Simulation summary

Crystal & Space group & Case & Theory & Remark & Aggregate compressional wave velocity V$_P$ [km s⁻¹] & Speed of sound (shear waves, polycrystal) [km s⁻¹] & Debye temperature from elastic wave velocities [K] & observed \\
\hline
V & Im-3m & - & MACE-MPA-0 (machine-learned potential) & - & 5.758 & 1.780 & 255.2 & longitudinal speed of sound 6025 m/s (polycrystal), transverse speed of sound 2.774 km/s (293 K), Debye temperature 383 K (A2) \\
SnAs & Fm-3m & on the lattice of SnSb & PET-OMat-S (machine-learned potential) & - & 3.078 & 2.026 & 213.7 & - \\
NiPdSi & F-43m & - & PET-OMat-S (machine-learned potential) & - & 5.207 & 2.158 & 300.9 & - \\
cubic antiperovskite Ca$_3$PbO & - & - & vdW-DF-cx & - & 4.936 & 3.127 & 363.6 & - \\
L12 MnNi$_3$ & Pm-3m & - & SevenNet-0 (machine-learned potential) & - & 5.527 & 2.638 & 394.1 & - \\
VNiSi & F-43m & - & MACE-MPA-0 (machine-learned potential) & - & 6.694 & 3.314 & 462.7 & - \\
ZrZn3 & Pm-3m & on the lattice of ZrHg3 & PET-MAD-S 1.6 (machine-learned potential) & - & 3.076 & 1.559 & 186.9 & - \\
lambda-MnO$_2$ & - & - & CHGNet 0.3.0 (machine-learned potential) & not the ground state & 5.358 & 3.079 & 447.7 & - \\
Mn$_2$AgTe$_4$ & Fd-3m & - & PET-OMat-S (machine-learned potential) & - & 3.164 & 1.400 & 155.7 & - \\
Al$_2$AsSb & C222 & - & PBEsol & - & 5.146 & 2.883 & 322.7 & - \\
B20 NiSi & P2$_1$3 & - & PET-MAD-S 1.6 (machine-learned potential) & - & 5.381 & 1.633 & 247.8 & NiSi (Pnma): Debye temperature 497 K (single crystal, calorimetric, T^3 term of the low-temperature specific heat) \\
C & Ia-3 & - & non-SCC DFTB (tight binding) & - & 16.34 & 11.11 & 2013 & C (Fd-3m): transverse speed of sound 12.35 km/s (295 K, Voigt-Reuss-Hill average of measured elastic constants); C (cubic, Fd-3m): longitudinal speed of sound 18.2 km/s; C (diamond, Fd-3m): Debye temperature 2230 K (low-temperature value) \\
YB$_6$ & Pm-3m & - & PET-MAD-S 1.6 (machine-learned potential) & - & 8.757 & 5.013 & 779.7 & Debye temperature 570 K (diffraction, x-ray) \\
cubic perovskite SrTaO3 & Pm-3m & - & PET-OMAD-S (machine-learned potential) & - & 5.950 & 3.018 & 428.6 & - \\
rocksalt GeC & Fm-3m & - & GFN1-xTB (tight binding) & - & 6.942 & 4.123 & 618.5 & - \\
MnZr$_2$Al & Fm-3m & - & PET-OMat-S (machine-learned potential) & - & 5.232 & 2.308 & 296.7 & - \\
CoAgAl2 & P4/mmm & - & PBEsol & - & 5.724 & 3.037 & 423.2 & - \\
YAlO3 & Imma & - & PBEsol & - & 7.925 & 4.392 & 674.4 & YAlO3 (Pnma): longitudinal speed of sound 8.13 km/s (at room temperature, from the elastic moduli and density); YAlO3 (perovskite structure, Pnma): transverse speed of sound 4.57 km/s (polycrystal) \\
Mg2Si & Fm-3m & - & MACE-MPA-0 (machine-learned potential) & - & 6.834 & 4.045 & 481.5 & Debye temperature 450 K (300 K) \\
Ca6SiGeN2 & Fm-3m & - & MACE-MPA-0 (machine-learned potential) & - & 5.867 & 3.490 & 398.8 & - \\
InGaAlP$_3$ & Imm2 & - & PBE+D3(BJ) & - & 5.921 & 3.318 & 392.4 & - \\
B2 WMo & Pm-3m & - & PET-MAD-S 1.6 (machine-learned potential) & - & 4.875 & 2.569 & 340.1 & - \\
MnSe & Fm-3m & - & MACE-MPA-0 (machine-learned potential) & not the ground state & 4.211 & 2.334 & 284.7 & Debye temperature 360 K (cubic) \\
fcc Pd & - & - & GFN1-xTB (tight binding) & - & 3.793 & 0.871 & 118.0 & longitudinal speed of sound 4540 m/s, or 4.54 km/s (fcc, 293 K), transverse speed of sound 1900 m/s (fcc), Debye temperature 275 K \\